Crystal & Space group & System & Theory & Remark & Result & measured \\
\hline
GeS$_{2}$ & I$\bar{4}$2d & -3% uniaxial deformation along [001] & hybrid DFT (HSE06) & - & average volume per atom 24.7 Å³ per atom & unstrained GeS2 (I-42d): volume = 22.88 Å³/atom (diffraction) \\
AlCdScSe$_{2}$Te$_{2}$ & C2 & - & hybrid DFT (HSE06) & doubtful: it includes the strain energy of another functional's geometry & formation energy per atom -0.96 eV/atom & - \\
In2CN2O2 & P63/mmc & - & DFT (r2SCAN) & - & second-order elastic constant C$_{33}$ 232.2 GPa; second-order elastic constant C$_{44}$ 11.12 GPa; Poisson's ratio (Voigt–Reuss–Hill average) 0.437; longitudinal wave speed c$_{L}$ in a polycrystal 5.519 km/s; transverse elastic wave velocity in the polycrystal 1.850 km/s; Debye temperature (elastic) 269.8 K & - \\
Au$_{9}$InSn$_{2}$ & P$\bar{6}$m2 & +3% biaxial strain parallel to (0001) & DFT (PBEsol) & - & density of states within about 0.4 eV of the Fermi energy 0.335 states/eV per atom; mean in-plane stress (negative in compression) 0.907 GPa & - \\
Ge$_{2}$HgO$_{5}$ & P$\bar{1}$ & - & TPSSh & - & theoretical minimum vertical band gap 2.369 eV & - \\
Cs$_{3}$FeO$_{4}$ & I4/mmm & - & hybrid DFT (HSE06) & - & density ρ 4.606 g/cc; average nearest-neighbor distance ⟨d$_{NN}$⟩ 2.286 angstrom; unit-cell parameter a 6.738 angstrom; cell length c 8.235 angstrom; mean first-shell distance at the Cs site 3.162 angstrom & - \\
La3Te4 & R-3m & on the lattice of La3Se4 & rVV10 & - & second-order elastic constant C$_{33}$ 98.47 GPa; second-order elastic constant C$_{44}$ 36.04 GPa; Poisson's ratio (Voigt–Reuss–Hill average) 0.386 & - \\
Al$_{5}$Ni$_{2}$Pt & I4/mmm & - & DFT (r2SCAN) & - & formation energy per atom -0.60 eV/atom & - \\
gurimite (Ba$_{3}$O$_{8}$V$_{2}$) & - & - & DFT (r2SCAN) & - & theoretical minimum vertical band gap 4.342 eV & band gap = 3.8 eV (powder, diffuse reflectance) \\
alpha′-Ag3In & Pm-3m & - & hybrid DFT (HSE06) & - & average volume per atom 18.7 Å³ per atom & volume = 17.79 Å³/atom (diffraction) \\
CaLu$_{2}$O$_{4}$ & Fd$\bar{3}$m & - & hybrid DFT (HSE06) & - & theoretical band-gap energy 5.41 eV & - \\
AlPt$_{4}$Ti$_{5}$ & P4/mmm & - & DFT (PBEsol) & - & average volume per atom 15.4 Å³ per atom & - \\
AgNiSn & F$\bar{4}$3m & - & DFT (r2SCAN) & - & density of states within about 0.2 eV of the Fermi energy 0.505 states/eV per atom; average band velocity magnitude at E$_{F}$ 8.614 10⁵ m/s; arithmetic mean of the Voigt and Reuss shear moduli 26.15 GPa; Young's modulus (Voigt–Reuss–Hill average) 72.49 GPa; second-order elastic constant C$_{11}$ 146.5 GPa; second-order elastic constant C$_{12}$ 86.25 GPa & - \\
Sr2Fe2OSe2F2 & I4/mmm & no spin & DFT (r2SCAN) & - & density of states within about 0.2 eV of the Fermi energy 0.929 states/eV per atom; total energy with respect to the ferromagnetically initialised solution 1543 meV per Fe atom & - \\
AsIn$_{3}$Sb$_{2}$ & Cm & +1.6% uniaxial deformation along [010] & DFT (PBEsol) & - & theoretical band-gap energy 0.00 eV & - \\
FePt$_{2}$Ta & I4/mmm & moments aligned in the same direction & DFT (PBEsol) & - & unit-cell parameter a 3.828 angstrom; cell length c 7.897 angstrom; density ρ 18.00 g/cc; average nearest-neighbor distance ⟨d$_{NN}$⟩ 2.706 angstrom & - \\